Calculated properties

WC gives L10 TiGa in P4/mmm (remark: without LO-TO splitting) a highest-frequency Γ mode without LO–TO splitting of 269 cm-1.
PBE+D3(BJ) predicts that hexagonal ordered W0.75Mo0.25S2 in P-6m2 (+1.2% uniaxial strain along [0001]) (remark: without LO-TO splitting) has a highest-frequency Γ mode without LO–TO splitting of 466 cm-1.
SevenNet-0 (machine-learned potential) gives tetragonal Ag2CaSiO4 in I-42m (remark: without LO-TO splitting) a highest-frequency Γ mode without LO–TO splitting of 808 cm-1.
PET-OMAD-S (machine-learned potential) gives orthorhombic ordered Al0.4Sc0.6N in Immm (remark: without LO-TO splitting) a highest-frequency Γ mode without LO–TO splitting of 700 cm-1.
MACE-MPA-0 (machine-learned potential) predicts that tetragonal ordered AlP0.5As0.5 in P-4m2 (on the lattice of Ga2PAs) (remark: without LO-TO splitting) has a highest-frequency Γ mode without LO–TO splitting of 379 cm-1.
DFT (PBEsol) predicts that hexagonal LuAP in P6_3/mmc (remark: without LO-TO splitting) has a highest-frequency Γ mode without LO–TO splitting of 826 cm-1.
PET-MAD-S 1.6 (machine-learned potential) predicts that monoclinic Li3AuB4C4 in P2/m (remark: without LO-TO splitting) has a highest-frequency Γ mode without LO–TO splitting of 1111 cm-1.
DFT (PBE) gives hexagonal gallium phosphide in P6_3mc (on the lattice of GaAs) (remark: without LO-TO splitting) a highest-frequency Γ mode without LO–TO splitting of 300 cm-1. In experiments on unstrained GaP (F-43m), the highest zone-centre phonon is 364.8 cm⁻¹ (far-infrared ellipsometry).
MACE-MPA-0 (machine-learned potential) predicts that Pt3NiGeSi3 in Pm (remark: without LO-TO splitting) has a highest-frequency Γ mode without LO–TO splitting of 395 cm-1.
PET-OMat-S (machine-learned potential) predicts that tetragonal MnPt5Ni6 in P4/mmm (remark: without LO-TO splitting) has a highest-frequency Γ mode without LO–TO splitting of 254 cm-1.
PBE+D3(BJ) predicts that trigonal ordered In0.75Ga0.25Se in P3m1 (-0.5% uniaxial strain along [0001]) (remark: without LO-TO splitting) has a highest-frequency Γ mode without LO–TO splitting of 257 cm-1.
PET-MAD-S 1.6 (machine-learned potential) predicts that monoclinic ZrCrO5 in Pm (remark: without LO-TO splitting) has a highest-frequency Γ mode without LO–TO splitting of 859 cm-1.
MACE-MPA-0 (machine-learned potential) gives tetragonal HfZr2CN2 in I4mm (remark: without LO-TO splitting) a highest-frequency Γ mode without LO–TO splitting of 512 cm-1.
DFT (PBE) gives zinc-blende CdS in F-43m (+1.5% uniaxial strain along [111]) (remark: without LO-TO splitting) a highest-frequency Γ mode without LO–TO splitting of 216 cm-1. When CdS (F-43m) is measured, the highest zone-centre phonon is 246 cm⁻¹ (film, 4.1 nm, 100 K, in situ resonant Raman).
rigid-ion Morse (force field) gives tetragonal Ba2TiSnO6 in P4/mmm (remark: without LO-TO splitting) a highest-frequency Γ mode without LO–TO splitting of 717 cm-1.
PET-OMat-S (machine-learned potential) gives orthorhombic yttrium niobate in Cmmm (remark: without LO-TO splitting) a highest-frequency Γ mode without LO–TO splitting of 758 cm-1. Measurements on YNbO4 (M fergusonite (monoclinic), C2/c) find a highest zone-centre phonon of 815 cm⁻¹ (powder, Raman-active modes only, Raman spectroscopy).
SevenNet-0 (machine-learned potential) gives orthorhombic Ni3Cu4Al5 in Cmm2 (remark: doubtful: it relaxed to a cell whose proportions differ from the given one's by over 8%; without LO-TO splitting) a highest-frequency Γ mode without LO–TO splitting of 420 cm-1.
DFT (PBEsol) gives rhombohedral B6N5P in R3 (-1.2% biaxial strain in the (0001) plane) (remark: without LO-TO splitting) a highest-frequency Γ mode without LO–TO splitting of 1116 cm-1.
DFT (PBEsol) predicts that titanium nitride (-0.75% biaxial strain in the (001) plane) (remark: without LO-TO splitting) has a highest-frequency Γ mode without LO–TO splitting of 559 cm-1.
DFT (PBE) predicts that tetragonal ordered ZnS0.5Se0.5 in P-4m2 (-1.2% uniaxial strain along [001]) (remark: without LO-TO splitting) has a highest-frequency Γ mode without LO–TO splitting of 271 cm-1.
DFT (PBE) predicts that monoclinic ordered Mg0.75Zn0.25O in C2/m (+1.5% biaxial strain in the (001) plane) (remark: without LO-TO splitting) has a highest-frequency Γ mode without LO–TO splitting of 529 cm-1.
PBEsol+D3(BJ) gives an atomically thin sheet of gallium telluride (remark: without LO-TO splitting) a highest-frequency Γ mode without LO–TO splitting of 302 cm-1.
DFT (PBEsol) predicts that monoclinic HfSnO4 in P2_1/c (+3% uniaxial strain along [001], other dimensions held) (remark: without LO-TO splitting) has a highest-frequency Γ mode without LO–TO splitting of 732 cm-1.
DFT (PBEsol) predicts that B2 TiZn (remark: without LO-TO splitting) has a highest-frequency Γ mode without LO–TO splitting of 233 cm-1.